| crystal | space group | method | calculated band gap Eg [eV] | experimental value |
|---|---|---|---|---|
| Cs3HgInTeS3 | P21/c | HSE | 2.45 | - |
| ReV₇Ta₇BiO₄₀ | Cm | r2SCANh | 2.50 | - |
| Sb2TeSe3 | P21/m | HSE | 0.52 | - |
| Ge₅Nb₁₂SiTe₂₄ | P1̄ | HSE | 0.22 | - |
| ZnLi₂Si₂Te₂Se₄ | Fdd2 | r2SCANh | 2.94 | - |
| Sn₆Bi₄La₂O₂₁ | Fdd2 | HSE | 4.20 | - |
| B₅As₃S₃ | Cc | HSE | 2.10 | - |
| ZrOSe | P213 | r2SCAN+rVV10 | 2.33 | - |
| diantimony tritelluride (Sb₂Te₃) | P3̄c1 | HSE | 0.71 | Sb2Te3 (rhombohedral tetradymite-type, R-3m): band gap = 0.26 eV (4.2 K, tunnelling spectroscopy) |
| Ti3Te7 | Pmmn | r2SCAN+D4 | 0.00 | - |
| Rb(As4O6)(BF4) | F-43m | DD-RSH-CAM with spin-orbit coupling | 7.44 | - |
| TcLi₄₇O₂₃N | Pm | PBE0 | 3.45 | - |
| Be₄Se₃S | P6₃mc | HSE | 3.90 | - |
| BiSb₃S₆ | P2₁/m | HSE | 1.40 | - |
| MgYO | Cmce | HSE | 0.00 | - |
| Mo₃CrLi₄Cs₄O₁₆ | P4̄3m | DD-r2SCANH with spin-orbit coupling | 7.02 | - |
| Y2BiInO7 | P-1 | HSE | 2.90 | - |
| Zn₃PbS₄ | I4̄2m | HSE | 2.16 | - |
| RhCuSrS₃ | P3̄1m | HSE | 1.62 | - |
| BiAlB₂O₆ | P3̄1c | HSE | 5.57 | - |
| Hf₄La₃RbSb₂Te₂O₂₄ | P3̄ | HSE | 4.96 | - |
| Ga₁₆Cu₁₅TlTe₃₂ | P1 | HSEsol | 1.35 | - |
| Mo₈IrSc₇O₃₂ | C2/m | r²SCAN | 0.69 | - |
| AlSi29C29N | Cm | HSE | 3.16 | - |
| KMg4P3 | R-3m | HSE | 1.93 | - |
| CaThGeTe | P4/mmm | r2SCAN+rVV10 | 0.00 | - |
| In₂Cd₄Te₇ | C2 | HSEsol | 1.10 | - |
| IrPtSe₂IF | P1̄ | rev-vdW-DF2 | 0.00 | - |
| HfPb₃O₈ | P2/c | HSE | 1.47 | - |
| Ba₁₉Se₂₁ | P1̄ | r2SCAN+rVV10 | 1.61 | - |
| KRu11O44(IO3) | P1 | HSE | 1.17 | - |
| OsBaF₆ | R3̄ | HSE | 2.22 | - |